GeO2 (germanium oxide) (P3_121) (at 6 gigapascals) was studied in LDA, where its ρ equals 5.091 g/cm³. When GeO2 (tetragonal, P42/mnm) at ambient pressure is measured, the density is 6.239 g/cm³ (298 K). SnCdLa2O6 (P4/mmm) was studied in PBEsol, where its ρ equals 7.098 g/cm³, its average nearest-neighbor distance ⟨dNN⟩ equals 2.177 Å, its lattice parameter a equals 4.124 Å, its cell parameter along the c axis equals 8.320 Å and its average distance from the Cd site to its 6 nearest neighbors equals 2.105 Å. ScYTi2O6 (P3m1) was studied in PBE, where its ρ equals 4.918 g/cm³, its average nearest-neighbor distance ⟨dNN⟩ equals 2.152 Å, its lattice parameter a equals 3.547 Å, its cell parameter along the c axis equals 10.09 Å and its Ti-site bond distance averaged over the first neighbor shell equals 2.133 Å. Within r2SCAN+rVV10, Pb2SnGeF8 (P4mm) is found to have a ρ of 6.969 g/cm³, an average nearest-neighbor distance ⟨dNN⟩ of 2.224 Å, a lattice parameter a of 4.200 Å, a cell parameter along the c axis of 10.23 Å and an average distance from the Pb site to its 4 nearest neighbors of 2.500 Å. TlAsGe2N4 (I-4) was studied in PBEsol, where its ρ equals 7.208 g/cm³, its average nearest-neighbor distance ⟨dNN⟩ equals 2.005 Å, its lattice parameter a equals 5.166 Å, its cell parameter along the c axis equals 8.296 Å and its average distance from the As site to its 4 nearest neighbors equals 2.283 Å. In (indium metal) (R-3m) was studied in PBEsol, where its ρ equals 7.438 g/cm³, its average nearest-neighbor distance ⟨dNN⟩ equals 3.260 Å, its lattice parameter a equals 3.362 Å and its cell parameter along the c axis equals 7.856 Å. In experiments on In (face-centred tetragonal, I4/mmm), the density is 7.3 g/cm³ (293 K). SrCaHfAlO6 (F-43m) (-3% biaxial strain in the (001) plane) was studied in PBE, where its ρ equals 6.011 g/cm³, its average nearest-neighbor distance ⟨dNN⟩ equals 2.046 Å, its shortest center-to-vertex distance in the O coordination polyhedron equals 1.823 Å, its longest O–X distance (X = first-shell neighbor) equals 2.080 Å and its (001) out-of-plane strain equals 2.181 %. antifluorite potassium hexabromorhenate(IV) (-1.2% (001) biaxial strain) was studied in r2SCAN (remark: not the ground state), where its ρ equals 4.380 g/cm³, its average nearest-neighbor distance ⟨dNN⟩ equals 2.770 Å, its shortest center-to-vertex distance in the Br coordination polyhedron equals 2.515 Å, its longest Br–X distance (X = first-shell neighbor) equals 2.523 Å and its (001) out-of-plane strain equals 1.202 %. In experiments on unstrained K2ReBr6 (J1_1 type, Fm-3m), the density is 4.4 g/cm³ (X-ray density). 2H-copper(I) aluminate (P6_3/mmc) was studied in PBE, where its ρ equals 4.964 g/cm³, its average nearest-neighbor distance ⟨dNN⟩ equals 1.891 Å, its lattice parameter a equals 2.882 Å, its cell parameter along the c axis equals 11.39 Å and its average distance from the Al site to its 6 nearest neighbors equals 1.926 Å. Experimentally, it has a = 2.863, c = 11.314 Å. Experimentally, CuAlO2 (rhombohedral, R-3m) has a density of 5.104 g/cm³ (X-ray). Within PBEsol, Hf2As2S (P-3m1) is found to have a ρ of 8.462 g/cm³, an average nearest-neighbor distance ⟨dNN⟩ of 2.612 Å, a lattice parameter a of 3.662 Å, a cell parameter along the c axis of 9.108 Å and an average distance from the As site to its 4 nearest neighbors of 2.836 Å. MnCo3Fe4 (Cmmm) was studied in PBE, where its ρ equals 8.159 g/cm³, its average nearest-neighbor distance ⟨dNN⟩ equals 2.468 Å, its lattice parameter a equals 5.712 Å, its lattice constant b equals 11.42 Å, its cell parameter along the c axis equals 2.840 Å and its average distance from the Mn site to its 14 nearest neighbors equals 2.632 Å. Co2PdSi6 (P-3m1) was studied in PBEsol, where its ρ equals 5.367 g/cm³, its average nearest-neighbor distance ⟨dNN⟩ equals 2.290 Å, its lattice parameter a equals 3.775 Å, its cell parameter along the c axis equals 9.848 Å and its average distance from the Pd site to its 8 nearest neighbors equals 2.489 Å. RbIF2 (R-3m) was studied in PBEsol, where its ρ equals 4.262 g/cm³, its average nearest-neighbor distance ⟨dNN⟩ equals 2.276 Å, its lattice parameter a equals 5.875 Å, its cell parameter along the c axis equals 9.789 Å and its average distance from the Rb site to its 2 nearest neighbors equals 2.790 Å. Within PBEsol, Hf2LaKSe6 (P4/mmm) is found to have a ρ of 6.195 g/cm³, an average nearest-neighbor distance ⟨dNN⟩ of 2.763 Å, a lattice parameter a of 5.138 Å, a cell parameter along the c axis of 10.24 Å and an average distance from the Se site to its 2 nearest neighbors of 2.585 Å. Within PBEsol, Ti2CN (Cm) is found to have a ρ of 5.271 g/cm³, an average nearest-neighbor distance ⟨dNN⟩ of 2.110 Å, a lattice parameter a of 15.60 Å, a lattice constant b of 3.005 Å, a cell parameter along the c axis of 5.205 Å and a conventional-cell β of 109.5 degrees. Within rev-vdW-DF2, AlB2Sb3 (Fmm2) is found to have a ρ of 4.555 g/cm³, an average nearest-neighbor distance ⟨dNN⟩ of 2.222 Å, a lattice parameter a of 3.936 Å, a cell parameter along the c axis of 20.90 Å and a Sb-site bond distance averaged over the first neighbor shell of 2.194 Å.